Simulation summary

r2SCAN+D3(BJ) run on Ga₃AlP₄ (Cm) (remark: doubtful) finished: CBM effective mass = 0.33 mₑ
PBE run on Cr3Au4Cu6 (P63/mmc) finished: volume = 14 A^3/atom
LDA run on IrPt₃Si₄ (Pm) finished: near-Fermi-level density of states (DOS, window half-width ≈ 0.2 eV) = 0.240 states/eV per atom
SCAN run on CsPbBr₃ (I4/mcm) (remark: doubtful: it includes the strain energy of another functional's geometry) finished: ΔE relative to Pnma = 8.91 meV/atom
r2SCAN run on RuNi₃GeSi₃ (Pm) (remark: doubtful: it includes the strain energy of another functional's geometry) finished: ΔEf = -0.5 eV atom⁻¹
LDA+SOC run on HfTaTi₂Si₄ (Pmmm) finished: near-Fermi-level density of states (DOS, window half-width ≈ 0.2 eV) = 0.568 states/eV per atom
r2SCAN run on WMoPt2 (Pm), +1.5% uniaxial strain along [001] finished: volume = 15 A^3/atom
PBEsol run on HfZr₂TiO₈ (Pm), -1.5% biaxial strain in the (001) plane finished: a = 6.255 Å, b lattice parameter = 3.884 Å, cell length c = 9.688 Å, density = 3.788 g/cc, mean distance to the closest neighbouring atom = 1.925 Å, smallest first-neighbour distance of titanium = 1.801 Å
PBEsol run on HfSi (Cmmm) finished: volume = 17 A^3/atom; vs lab value: HfSi (Pnma): volume = 16.97 Å³/atom (diffraction)
PBEsol run on InGaAlP₃ (P3m1), +3% biaxial strain in the (0001) plane, other dimensions held (remark: doubtful) finished: low-frequency dielectric constant = 13
r2SCAN run on HfTiN₂ (C2/m), +1.6% biaxial strain in the (001) plane finished: a = 10.45 Å, b lattice parameter = 3.156 Å, cell length c = 5.358 Å, density = 9.709 g/cc, mean distance to the closest neighbouring atom = 2.151 Å, smallest first-neighbour distance of titanium = 2.129 Å
PBE run on Al3GaP4 (P-43m), +1.6% biaxial strain in the (111) plane finished: hole conductivity effective mass (directional harmonic mean) = 0.309 mₑ, E_strained − E_unstrained = 5.783 meV/atom, average in-plane normal stress (+ tensile, − compressive) = 2.790 GPa
PBEsol run on SnGeSe₂ (R3̄m), +3.6% uniaxial strain along [11-20] finished: frequency of the lowest Γ-point optical mode (negative values denote imaginary frequencies) = -75.59 cm-1
PBE run on SrCaRu₂O₆ (I4̄2m), +3% uniaxial strain along [100] finished: cell length c = 7.951 Å, density = 5.791 g/cc, mean distance to the closest neighbouring atom = 2.099 Å, smallest first-neighbour distance of strontium = 2.571 Å, longest Sr bond length in the first coordination shell = 2.830 Å, average lateral strain = -0.931 %
PBE+D3(BJ) run on MoSTe (R3m), +3.6% biaxial strain in the (0001) plane, other dimensions held finished: E_strained − E_unstrained = 32.81 meV/atom, average in-plane normal stress (+ tensile, − compressive) = 6.900 GPa
rev-vdW-DF2 run on SnGeSSe (Pm) finished: ΔEf = -0.4 eV atom⁻¹
WC run on RuNiGe2 (P4/mmm), +3% biaxial strain in the (001) plane finished: calculated electronic band gap = 0.0 eV
r2SCAN run on La₃Al (Pm3̄m) finished: ΔEf = -0.2 eV atom⁻¹
PBE run on MnRh₂O₄ (Fd3̄m), +2.25% shear strain between [001] and [110] (remark: doubtful: differences from other cells or methods may come from unequal k-meshes, smearings or other settings) finished: largest single-site spin moment (m_max) = 3.775 μB
PBEsol run on HgMnSSe (Cm), +4.5% biaxial strain in the (001) plane finished: net spin moment = 0.0 μB per atom
PBE run on Lu₂HgS₄ (Fd3̄m) finished: CBM effective mass = 0.09 mₑ
PBEsol run on HfNb₂TiC₄ (C2/m) finished: ΔEf = -0.8 eV atom⁻¹
PBEsol run on ScInY2O6 (R3), -3% biaxial strain in the (10-10) plane, other dimensions held finished: mean distance to the closest neighbouring atom = 2.079 Å, smallest first-neighbour distance of indium = 2.083 Å, longest In bond length in the first coordination shell = 2.227 Å
r2SCAN run on TaRu (R3̄m) finished: density = 14.43 g/cc, mean distance to the closest neighbouring atom = 2.706 Å, a = 3.004 Å, cell length c = 12.46 Å, minimum pair distance r_min around Ru sites = 2.706 Å; vs lab value: TaRu (L1_0, P4/mmm): density = 14.83 g/cm³
r2SCAN run on Ti6GaAlC2 (P4/mmm) finished: ΔEf = -0.7 eV atom⁻¹
PBEsol run on Ba2HfPbO6 (Cmmm), on the lattice of Sr2HfPbO6 finished: calculated direct band gap = 1.381 eV
LDA run on In2AlSb3 (I-4m2) finished: volume = 32 A^3/atom
GLLB-SC run on alpha-quartz SiO₂ (P3₂21), +1% uniaxial strain along [0001] finished: CBM effective mass = 0.55 mₑ; vs lab value: SiO2 (amorphous): electron mass = 0.5 m_e (film, tunnelling effective mass, thermally grown thin oxide, Fowler-Nordheim tunnelling)
HSE06 run on Sc₂InGaO₆ (Cm) finished: calculated direct band gap = 5.249 eV
vdW-DF run on YAsSe₂Te₂ (P6̄m2) finished: calculated electronic band gap = 0.0 eV
LDA run on MgAl₂ (P3̄m1), on the lattice of CdAl2 finished: ⟨vF⟩ = 11.68 10⁵ m/s
MACE-MPA-0 (machine-learned potential) run on BaAl₂SnO₆ (P4/mmm) (remark: without LO-TO splitting) finished: top zone-centre optical mode = 742 cm-1